Simulation summary

Formula & Space group & Case & Theory & Remark & Result & experiment \\
\hline
alpha-Ga4GeO8 & - & +6.75% shear strain between [010] and [001] & HSE06@PBE & - & calculated band gap 4.06 eV & - \\
hexagonal zinc telluride & P6_3mc & - & revPBE & - & elastic stiffness constant C33 82.78 GPa; elastic stiffness constant C44 17.72 GPa; Poisson's ratio (Voigt–Reuss–Hill average) 0.278; longitudinal sound speed in the polycrystalline material 3.605 km s⁻¹; polycrystalline transverse sound velocity 2.000 km s⁻¹; Debye temperature derived from elastic moduli 212.7 K & ZnTe (F-43m): Poisson's ratio 0.3 (isotropic average of measured elastic constants), longitudinal speed of sound 3.8 km/s (298 K); ZnTe (zincblende, F-43m): Debye temperature 223 K (from elastic constants, low-temperature limit) \\
HfSi5N8 & Pm & - & DFT-PBEsol & - & V/N 11.4 Å^3/atom & - \\
AlCl3 & - & sheet, +2% biaxial strain in its plane & DFT-r2SCAN & without LO-TO splitting & highest phonon wavenumber at q = 0 (without LO–TO splitting) 481 cm-1 & - \\
magnesium titanate (MgTiO3) & P4mm & - & DFT (LDA) & - & V/N 11.7 Å^3/atom & MgTiO3 (R-3): volume 10.25 Å³/atom (diffraction) \\
ZrTi3Nb2N6 & P4/mmm & - & DFT-PBEsol & - & formation enthalpy -1.66 eV/atom & - \\
BaSrNiAsO6 & I-4m2 & - & rSCAN & doubtful & electronic DOS in a window of about ±0.4 eV centered on the Fermi energy 0.255 states/eV per atom & - \\
rock-salt vanadium carbide & Fm-3m & - & DFT-PBE & - & electronic DOS in a window of about ±0.2 eV centered on the Fermi energy 0.578 states/eV per atom; ⟨v_F⟩ 4.578 10⁵ m/s; G_VRH 207.8 GPa; modulus of elasticity (Hill average) 507.6 GPa; elastic stiffness constant C11 639.3 GPa; elastic stiffness constant C12 136.1 GPa & shear modulus 157 GPa (298 K), Young's modulus 430 GPa (polycrystal, ultrasonic) \\
SnSe2O6 & Pa-3 & +0.75% uniaxial strain along [001] & PET-MAD-S 1.6 (machine-learned potential) & - & strain energy 0.091 meV/atom; tension-positive uniaxial stress 0.237 GPa & - \\
Ga4AsSb2P & Pm & - & DFT-r2SCAN & - & formation enthalpy -0.29 eV/atom & - \\
CdMnTe2 & Cm & +1.5% shear strain between [100] and [010] & vdW-DF2 & - & conduction-band effective mass 0.13 m₀ & - \\
Ge5Sn & I-4m2 & - & PET-MAD-S 1.6 (machine-learned potential) & - & V/N 25.0 Å^3/atom & - \\